Nb$_4$InAlC$_2$ (Amm2) by PBEsol -> DOS within ~0.4 eV of E$_F$ 0.404 states/eV per atom
MgZn$_2$O$_3$ (I4/mmm), Hg-for-Zn substitution (HgZn), 1 in 10 by optB88-vdW -> computed maximum bandgap in the neighbourhood of the Fermi energy 0.910 eV, computed occupied-unoccupied gap 0.910 eV; vs observed: MgZn2O3 (alloy, P63mc): band gap 3.99 eV (film, optical transmission)
Mg$_3$H$_4$Si$_2$O$_9$ (P31m), freestanding sheet, 2 layers by LDA (remark: doubtful) -> E$_{vac}$ − E$_{CBM}$ 1.3 eV
CaLa$_3$In$_8$ (R3m) by r2SCAN -> density ρ 6.994 g/cc, mean nearest-neighbour distance 3.236 Å, unit-cell edge length a 6.135 Å, unit cell dimension c 30.06 Å, mean La–neighbor distance (16 nearest neighbors) 3.638 Å
Au$_4$CuGa$_2$ (Pbam) by HSEsol -> computed band gap 0.0 eV
A15 Cr3Pt (Pm-3n), Sn substituting for Pt, 1 in 8 by LDA -> DOS within ~0.4 eV of E$_F$ 1.287 states/eV per atom
Mg2Zn3S5 (C2) by PBEsol -> volume per atom 21 Å³/atom
stannite Cu$_2$HgGeS$_4$, Mo-for-Hg substitution (MoHg), 1 in 4 by TM (remark: doubtful: the moment doesn't fit the electron count, so bands are partly filled on this k-mesh) -> cell spin magnetic moment 1.78 μB, maximum atom-resolved spin moment 1.002 μB
ZrTa$_3$Al$_2$C$_2$ (P3m1), neutral Ta-on-Al antisite defect (TaAl) (next to 6 Al and 6 Ta), 32-atom cell by mBEEF (remark: doubtful: the average over energy may be far from the value at the Fermi level itself, and can even change the other way) -> DOS within ~0.4 eV of E$_F$ 0.347 states/eV per atom
MnTiVS$_4$ (Cm), (0 1 0) face, 4.9 Å film by PBEsol -> mean nearest-neighbour distance 2.220 Å, film thickness t from the outermost nuclear positions 5.610 Å, separation of the closest pair of atoms 2.170 Å
D022 NbAl$_3$, Zr-for-Al substitution (ZrAl) (site 1 of 2), 1 in 27 by MACE-MPA-0 (machine-learned potential) -> energy of substitution 1.4 eV
gamma-TiAl (P4/mmm), Cr-for-Al substitution (CrAl), 1 in 16 by HSE06 -> energy of substitution 2.3 eV